Crystal	Symmetry	Case	Method	Remark	Calculated band gap [eV]	experiment
Ag1 B1 C4 N2 P2	Cmm2	-	PBEsol+D3(BJ)	-	3.3	-
La5Ga2	C2/c	(001) surface, 4.3 Å film	HSE06 hybrid DFT	-	0.0	-
NiBi2F8	C2/m	-	rVV10	not the ground state	1.2	-
Cr1 N4 Ti2 Zr1 (11$\bar{2}$0) surface	R3m	thickness t = 7.6 Å	HSE06 hybrid DFT	-	0.0	-
La2 O7 Ti2 (110) surface	C2/m	thickness t = 17.3 Å	r²SCAN+rVV10	-	4.4	La2 O7 Ti2 (P21): optical gap = 4.05 eV (from a Tauc plot, at an unstated temperature, by diffuse reflectance, on a powder)
Ga1 Li1 Si1 (110) surface	F$\bar{4}$3m	thickness t = 16.4 Å	DFT (PBEsol)	-	0.0	-
Ca1 F6 Mn1 (001) surface	Fm$\bar{3}$m	thickness t = 8.1 Å	PBEsol+U	-	2.8	-
Ag1 Cu1 Li2 O4 Sr2	C2	-	GW (G0W0 from r²SCAN)	-	3.0	-
LaBS3	P21/m	(100) surface, 15.1 Å film	HSE06 hybrid DFT	-	2.6	bulk LaBS3 (Pna21): band gap = 3.18 eV
Al1 In1 N4 Sc2	P4mm	-	HSE06 hybrid DFT	-	1.3	-
Ni5 V1	Cmmm	-	r²SCAN+rVV10	-	0.0	-
C2 Mo1 Sc1	P6$_3$/mmc	-	HSE06 hybrid DFT	-	0.0	-